[PET-OMat-S (machine-learned potential)] rutile VO2 (space group P42/mnm), -2% uniaxial strain along [001] (remark: doubtful: it relaxed to a cell whose proportions differ from the given one's by over 8%): volume = 10 Å³ per atom; vs experimental value: unstrained VO2 (P42/mnm): volume 9.77 Å³/atom (diffraction)
[MACE-MPA-0 (machine-learned potential)] Ni3Ag3Sn2 (space group Pmm2), -0.8% [001] uniaxial strain: volume = 16 Å³ per atom
[SevenNet-l3i5 (machine-learned potential)] chromium monoboride (CrB) (space group Cmcm): volume = 8 Å³ per atom; vs experimental value: volume 8.55 Å³/atom (diffraction)
[PBE+D3(BJ)] zirconium tetraiodide (ZrI4) (space group P2/c), -2.4% [100] uniaxial strain: volume = 39 Å³ per atom
[r2SCAN meta-GGA] KNiPS4 (space group P42/mnm): volume = 27 Å³ per atom
[PBE+D3(BJ)] niobium disulfide (NbS2) (space group P-3m1), at a pressure of 8 GPa: volume = 16 Å³ per atom
[PBE+U] Zn3B2VO8 (space group Pmc21): volume = 10 Å³ per atom
[DFT-LDA] CsCl-type cesium iodide, at a pressure of 3 GPa: volume = 38 Å³ per atom; vs experimental value: CsI (Pm-3m) at ambient pressure: volume 47.62 Å³/atom (diffraction)
[DFT (PBE)] Ga3As2Sb (space group Cm), +1.6% uniaxial strain along [001]: volume = 26 Å³ per atom
[DFT (PBEsol)] HfAuAl (space group F-43m): volume = 20 Å³ per atom
[PW91] zinc-blende ZnS (space group F-43m), -2% uniaxial strain along [111]: volume = 20 Å³ per atom; vs experimental value: unstrained ZnS (F-43m): volume 20.51 Å³/atom (diffraction)
[MACE-MPA-0 (machine-learned potential)] Hf2ZrNbO8 (space group R3m): volume = 11 Å³ per atom
[r2SCAN meta-GGA] Ba2BiTaO6 (space group P4/mmm): volume = 16 Å³ per atom
[GFN1-xTB (tight binding)] wurtzite indium phosphide (space group P63mc): volume = 27 Å³ per atom; vs experimental value: InP (F-43m): volume 25.41 Å³/atom (diffraction)
[DFT (PBEsol)] MgCuO2 (space group Amm2): volume = 11 Å³ per atom
[SevenNet-0 (machine-learned potential)] YZnTlC2 (space group P-4m2): volume = 18 Å³ per atom
[PET-OMAD-S (machine-learned potential)] AuCuCd2Pb2 (space group F222), +1.5% uniaxial strain along [001]: volume = 22 Å³ per atom
[DFT (PBE)] TaP (space group Fm-3m): volume = 16 Å³ per atom
[PET-OMat-S (machine-learned potential)] CoCu2Ni (space group Cmmm): volume = 11 Å³ per atom
[PET-OMat-S (machine-learned potential)] MgHg3S4 (space group Pm): volume = 26 Å³ per atom
[MACE-MPA-0+D3(BJ) (machine-learned potential)] double perovskite Ba2ScTaO6 (space group Fm-3m), P4/mmm order with 100% unlike pairs: volume = 14 Å³ per atom
[MACE-MPA-0 (machine-learned potential)] berlinite aluminium phosphate (space group P3121): volume = 14 Å³ per atom; vs experimental value: volume 12.86 Å³/atom (diffraction)
[PBE+U] Sr5Ni2BiO10 (space group I4/mmm): volume = 14 Å³ per atom
[MACE-MPA-0 (machine-learned potential)] LiMg2Ga (space group Fm-3m): volume = 18 Å³ per atom; vs experimental value: volume 17.72 Å³/atom (diffraction)